First-principles data

silver copper oxide AgCu$_7$O$_4$ in P2/m, neutral point defect V$_{Cu}$ (site 4 of 4), 24 atoms/cell by GGA-PBEsol → average outward displacement of the defect's nearest neighbors -0.161 Å, max. displacement of host atoms 0.163 Å
KNbO3 in P4mm, Rb substituting for K, 1 in 8 by GGA-PBEsol → calculated largest energy gap near the Fermi level 1.560 eV, calculated HOMO-LUMO gap 1.560 eV
CoCu$_3$ intermetallic in P4/mmm, (110) slab, 7.0 Å thick by RPBE → magnetization M 0.43 μB/atom
trirutile iron tellurate(001) surface, 9.0 Å thick by PBE+U (remark: not the ground state) → highest spin magnetic moment among all atomic sites 4.117 Bohr magnetons
hexagonal zinc sulfide by PET-OMat-S+D3(BJ) (machine-learned potential) → atomic volume 19.5 Å3/atom; vs lab value: volume 19.81 Å³/atom (diffraction)
zirconium titanium nitride ZrTi$_2$N$_3$ in P$\bar{3}$m1, neutral point defect Zr$_{Ti}$, 24-atom supercell, referenced to the pure elements by optB88-vdW (remark: doubtful: it includes the strain energy of another functional's geometry) → ΔE$_f$ 0.26 eV
gadolinium scandium silicide GdScSi$_2$ in Amm2 by r2SCAN meta-GGA (remark: doubtful: it includes the strain energy of another functional's geometry) → formation energy from the elements -0.82 eV/atom
SnSi$_2$Ge$_3$ in I$\bar{4}$m2, point defect Sb$_{Sn}$, substituted fraction x = 1/5 by PET-OMat-S (machine-learned potential) → substitution energy 0.30 eV